DFT results

triclinic K$_3$Pb$_2$Cl$_8$ [P$\bar{1}$, no. 2] by r²SCAN => volume 37.9 Å³/atom
tetragonal CrAl$_2$ [I4$_1$/amd, no. 141] by HISS => density of states within about 0.4 eV of the Fermi level 0.301 states/eV per atom, spin polarisation near the Fermi level -28.89 %, largest spin moment on one atom 3.664 μB
(110)-oriented cubic MnNiSn surface [F$\bar{4}$3m, no. 216], 4.1 Å thick film by HSE => theoretical band gap 0.00 eV
monoclinic Ba$_2$In$_2$O$_5$ [C2/m, no. 12] by SCAN (remark: doubtful) => hole mass (harmonic mean over directions) 1.424 m_e
tetragonal La$_4$Al$_2$O [I4/mmm, no. 139] by SevenNet-0 (machine-learned potential) => volume 28.9 Å³/atom
(001)-oriented orthorhombic ordered Cs$_{0.2}$Rb$_{0.8}$Br surface [Immm, no. 71], 12.2 Å thick film by HSE12s => theoretical band gap 4.85 eV
(001)-oriented cubic PdIn surface [P2$_1$3, no. 198], 7.8 Å thick film by GGA-PBEsol (remark: doubtful) => density of states within about 0.2 eV of the Fermi level 0.316 states/eV per atom
monoclinic Ca$_3$Ag$_2$Zn$_7$ [C2/m, no. 12], neutral vacancy on the Ca sublattice (20-fold site), 36 atoms per supercell, pure elements as reference by GGA-PBEsol => formation energy 2.56 eV
CrMnFeNi5 [Immm] by WC (remark: doubtful) => magnetic moment 0.69 μB/atom
monoclinic HfZrS$_3$ [C2/m, no. 12] by MACE-MPA-0 (machine-learned potential) => volume 20.1 Å³/atom
rhombohedral LaAlO$_3$, Ti-on-La substitution, 1 in every 8 substituted by GGA-PBEsol => substitution energy 4.42 eV
(10$\bar{1}$0)-oriented hexagonal Zr$_2$Co$_3$Al surface [P6$_3$/mmc, no. 194], 8.7 Å thick film by HSE03 => density of states within about 0.2 eV of the Fermi level 0.682 states/eV per atom
(001)-oriented orthorhombic Ti$_3$Rh surface [Cmcm, no. 63], 4.4 Å thick film by vdW-DF3-opt1 (remark: doubtful: it includes the strain energy of another functional's geometry) => surface energy 2.17 J/m2
orthorhombic TcBr$_3$ [Pmmn, no. 59], W-on-Tc substitution, dopant: W, 12.5% by rVV10 => density of states within about 0.4 eV of the Fermi level 0.939 states/eV per atom
cubic V$_3$Ni [Pm$\bar{3}$n, no. 223], Pb-on-vanadium substitution, 1 in every 24 substituted by GGA-PBEsol => substitution energy 1.82 eV
rhombohedral Mg$_5$Y [R32, no. 155], neutral interstitial C atom, supercell size: 24 atoms by r²SCAN => density of states within about 0.4 eV of the Fermi level 0.536 states/eV per atom
orthorhombic Rh$_3$Co$_7$ [Amm2, no. 38] by r²SCAN => lowest optical phonon at the zone centre (negative if imaginary) 127.9 cm⁻¹
(100)-oriented orthorhombic SnO$_2$ surface [Pnma, no. 62], 9.2 Å thick film by rigid-ion Morse (force field) => surface energy 1.31 J/m2
(110)-oriented tetragonal V$_8$Al surface [I4/mmm, no. 139], 18.9 Å thick film by GGA-PBEsol => theoretical band gap 0.00 eV
rhombohedral Fe$_3$CoSi$_4$ [R3, no. 146], neutral Si-on-Co antisite, 32 atoms per supercell, pure elements as reference by SevenNet-l3i5 (machine-learned potential) => formation energy 1.66 eV
ordered GeSe$_{0.5}$Te$_{0.5}$, two-dimensional structure, with +0.75% equibiaxial strain applied in the sheet plane by GGA-PBEsol (remark: doubtful) => electron affinity 3.65 eV
Pt9Sn2Bi [P4/mmm], neutral Sn vacancy, 24-atom cell, from the pure elements by r²SCAN => formation energy 1.78 eV
Mg2HfZrRh4 [P4/mmm], Ta substituting for Hf, 1 in 4 by rev-vdW-DF2 => density of states within about 0.4 eV of the Fermi level 0.390 states/eV per atom
Ca4Ag3Ge [R-3m] by MS1 => density of states within about 0.4 eV of the Fermi level 0.418 states/eV per atom
Mg2Ge2Se2STe3 [Cm] by r2SCAN+rVV10 (remark: doubtful: it includes the strain energy of another functional's geometry) => formation energy -0.45 eV/atom
(110)-oriented tetragonal CoNi$_4$ surface [I4/m, no. 87], 3.9 Å thick film by r2SCAN+rVV10 => magnetic moment 1.08 μB/atom
trigonal ordered Cd$_{0.5}$Hg$_{0.5}$Se$_{0.5}$Te$_{0.5}$ [P3m1, no. 156] by r²SCAN => lattice constant a 4.505 Å, lattice constant c 22.01 Å
(001)-oriented monoclinic V$_{10}$Mn surface [C2/m, no. 12], 9.7 Å thick film by r²SCAN => surface energy 2.92 J/m2
orthorhombic Mg$_3$PdCu [Cmcm, no. 63], neutral Mg-on-Cu antisite, supercell size: 30 atoms by r²SCAN => mean outward shift of the defect site's first shell of neighbours 0.135 Å, largest shift of a host atom 0.142 Å
orthorhombic ordered BaYSb$_{0.5}$As$_{0.5}$ [Cmcm, no. 63] by MACE-MPA-0 (machine-learned potential) => shear modulus (Hill average) 17.16 GPa, Young's modulus (Hill average) 42.58 GPa, highest zone-centre vibration of the computed cell 138.4 cm⁻¹, energy of mixing from BaYAs and BaYSb in the I4/mmm structure 8.415 meV/atom, Poisson's ratio (Hill average) 0.241, longitudinal speed of sound in a polycrystal 3.096 km/s
La2Hf3O9 [I23], V substituting for Hf, 1 in 6 by r²SCAN => theoretical widest gap near the Fermi level 1.951 eV, theoretical gap between filled and empty levels 0.771 eV
chalcopyrite AgAlS2 [I-42d], Re substituting for Ag, 1 in 8 by GGA-PBEsol => theoretical widest gap near the Fermi level 0.976 eV, theoretical gap between filled and empty levels 0.037 eV [lab value: undoped AgAlS2 (I-42d): band gap = 3.13 eV (single crystal, room-temperature gap)]